| Crystal | Space group | System | lab value | Method | Remark | Result |
|---|---|---|---|---|---|---|
| Ta4NbMo5 | P4/mmm | - | - | HSE | - | calculated energy band gap 0.00 eV |
| Tl2TaCl2Br4 | #12 | - | - | r²SCAN | doubtful: a missing or small moment may come from starting with too little spin, or none | calculated energy band gap 0.00 eV |
| RbLiPtF6 | #162 | - | - | r²SCAN | - | energy relative to the P312 ordering 596.9 meV per atom |
| WNi3 | P63/mmc | +1.2% biaxial strain in the (11-20) plane | - | MEAM (force field) | - | E(ε) − E(0) 4.469 meV per atom; half-trace of the in-plane stress tensor (compression negative) 5.236 GPa |
| CdSe | #225 | -1.5% uniaxial strain along [001] | - | MACE-MPA-0 (machine-learned potential) | - | E(ε) − E(0) 1.359 meV per atom; axial stress under uniaxial loading (tensile positive) -1.272 GPa |
| LaNiSn | #194 | - | - | r²SCAN | doubtful: it relaxed to a cell whose proportions differ from the given one's by over 8% | N(E) within ~0.2 eV of E_F 1.218 states/eV per atom |
| BaMgAsF | #129 | - | - | HSE | - | calculated energy band gap 2.24 eV |
| In3Ga2P2As3 | #8 | - | - | HSE | - | calculated lowest direct band-gap energy E_dir 1.101 eV |
| NbIr2 | Fd-3m | - | - | PET-OMat-S (machine-learned potential) | - | arithmetic mean of the Voigt and Reuss shear moduli 138.0 GPa; isotropic Young's modulus in the Voigt–Reuss–Hill (VRH) scheme 353.8 GPa; elastic stiffness constant C11 405.0 GPa; elastic stiffness constant C12 203.6 GPa; elastic stiffness constant C44 170.3 GPa; ν_VRH 0.282 |
| CuO2F | #20 | - | - | r²SCAN+D3(BJ) | - | N(E) within ~0.2 eV of E_F 0.145 states/eV per atom |
| CTe2 | #136 | - | - | HSE06+D3 | - | calculated energy band gap 1.66 eV |
| LuSbO4 | #88 | - | - | GGA-PBEsol | - | lowest Γ-point phonon frequency excluding acoustic modes (imaginary reported as negative) 40.06 cm^-1; ⟨ε_∞⟩ 4.818; polarization-averaged long-wavelength refractive index 2.195; refractive index difference n_e − n_o -0.055 |
| Ru3MoN2 | #156 | - | - | HSE | - | calculated energy band gap 0.00 eV |
| YB6 | #221 | - | - | GGA-PBEsol | - | N(E) within ~0.2 eV of E_F 0.121 states/eV per atom |
| Ge6H22N2O6P2 | #14 | - | - | HSE06+D3(BJ) | - | calculated lowest direct band-gap energy E_dir 4.753 eV |
| nevskite (BiSe) | #164 | +0.75% uniaxial strain along [1-100] | - | SevenNet-l3i5+D3(BJ) (machine-learned potential) | - | E(ε) − E(0) 0.160 meV per atom; axial stress under uniaxial loading (tensile positive) 0.235 GPa |
| Cu3Fe2Co | #6 | at 2 GPa | - | GGA-PBEsol | - | distance from Fe to its farthest first-shell neighbor 2.629 Å; volume strain ε_V -1.064 % |
| C7H8N4S | #4 | -3% biaxial strain in the (001) plane, other dimensions held | - | rVV10 | - | E(ε) − E(0) 2.235 meV per atom; half-trace of the in-plane stress tensor (compression negative) -1.427 GPa |
| Ac4SiGeI4 | #10 | - | - | rev-vdW-DF2 | doubtful | electron band mass 0.32 m_e |
| HfZr2TiO8 | #21 | - | - | GGA-PBEsol | - | lattice parameter a 5.557 Å; b-axis length 10.39 Å; c lattice constant 5.563 Å; crystallographic density D_x 5.552 g/cm³; avg. NN distance r_NN 2.005 Å; distance from oxygen to the closest atom in its first coordination shell 1.959 Å |
| Br | #14 | - | Br (Cmce): volume 32.99 Å³/atom (170 K, diffraction) | r²SCAN+D3(BJ) | - | V/N 32.0 A^3/atom |
| CdCl2 | #166 | - | - | optB88-vdW | - | bulk modulus B 24 GPa |
| stannite-type Cu2MnSnS4 | - | +1% uniaxial strain along [001], other dimensions held | unstrained Cu2MnSnS4 (stannite, I-42m): band gap 1.59 eV (direct) | LDA | - | calculated energy band gap 0.00 eV |
| HfVSeTe3 | #6 | - | - | HSE | - | N(E) within ~0.2 eV of E_F 0.279 states/eV per atom; spin polarisation in the vicinity of the Fermi level 34.71 %; highest spin moment of any atom 1.887 μB |